Formula & Space group & Case & Method & Result & experiment \\
\hline
rhombohedral SbSe3Tl3 & #160 & - & PBEsol, harmonic & lowest optical phonon at Γ (negative if imaginary) by PBEsol 28 cm⁻¹; highest phonon at Γ without the LO shift by PBEsol 196 cm⁻¹; lowest phonon among the waves that double the cell (negative if imaginary) by PBEsol 13 cm⁻¹; most imaginary phonon (negative, or 0 if there is none) by PBEsol 0 cm⁻¹; top of the phonon spectrum by PBEsol 211 cm⁻¹; mean phonon frequency by PBEsol 80 cm⁻¹ & - \\
rhombohedral Bi2SeTe2 & #166 & - & HSE06+D3 & energy of formation -0.33 eV/atom & formation enthalpy = -101.6 kJ/mol (powder, 298 K, EMF of concentration cells) \\
Rb3FeO3 & C2/m & - & DFT (r2SCAN) & energy of formation -1.57 eV/atom & - \\
CsAu3O2 & P-3m1 & - & r2SCAN+rVV10 & energy of formation -0.42 eV/atom & - \\
NiAl2O4 & Imma & - & DFT (r2SCAN) & volume 9.3 Å³/atom & - \\
trigonal Ca4Mn & #164 & - & DFT (r2SCAN) & net moment 0.00 μB/atom & - \\
tetragonal Ca3Cu2F2O4 & #139 & - & DFT (r2SCAN) & net moment 0.00 μB/atom & - \\
cubic ClKO4Os & #216 & - & r2SCAN+rVV10 & density 4.43 g/cm³; energy above competing phases 37 meV/atom; cohesive energy 4.52 eV/atom & - \\
tetragonal As3Ir4K & #123 & no spin & DFT (r2SCAN) & density 11.18 g/cm³; cohesive energy 5.04 eV/atom; states at Fermi level 0.547 per eV per atom & - \\
HfCo2PH & Cmcm & - & DFT (r2SCAN) & net moment 0.00 μB/atom & - \\
SrCo2AlO6 & C2/m & - & DFT (r2SCAN) & net moment 0.10 μB/atom & - \\
Sc3Ti2Ga4 & P63/mcm & - & DFT-PBE & net moment 0.29 μB/atom & - \\
rhombohedral SbTe3Y3 & #160 & - & r2SCAN+rVV10 & energy of formation -1.52 eV/atom & - \\
BaTe2 & I4/mcm & - & DFT (r2SCAN) & calculated least direct gap 1.53 eV & - \\
Sr2MnO3F & P4/nmm & - & r2SCAN+U+rVV10 & volume 13.6 Å³/atom & - \\
trigonal BaEuLi2Sb2 & #164 & - & r2SCAN+rVV10 & volume 28.6 Å³/atom & - \\
tetragonal K5Te3 & #87 & - & r2SCAN+rVV10 & net moment 0.00 μB/atom & - \\
double perovskite Ba2O6ScTa & - & - & DFT (r2SCAN) & Debye mean of the sound speeds 4.22 km/s; highest sound speed in any direction 6.52 km/s; lowest sound speed in any direction 3.80 km/s; acoustic impedance of a polycrystal 46.1 MRayl; least lattice thermal conductivity at 300 K by Cahill's model 1.14 W/(m K) & - \\
trigonal calcium hydroxide (Ca(OH)2) & #164 & - & evGW0 from r2SCAN & least direct gap by evGW0 8.05 eV & - \\
tetragonal potassium ditungstate (K2W2O7) & #139 & - & DFT (r2SCAN) & net moment 0.00 μB/atom & - \\
tetragonal Ga2Nb2Sc & #129 & - & DFT-PBE & energy of formation -0.36 eV/atom & - \\
orthorhombic bromine trifluoride (BrF3) & #36 & - & DFT (r2SCAN) & calculated least direct gap 3.06 eV & - \\
tetragonal ordered Sr0.5Ca0.5FeO2 & #121 & - & r2SCAN+U+rVV10 & energy of formation -2.34 eV/atom & - \\
hexagonal Pd2TiZn & #194 & - & DFT (r2SCAN) & density 8.61 g/cm³; cohesive energy 4.07 eV/atom; states at Fermi level 0.685 per eV per atom & - \\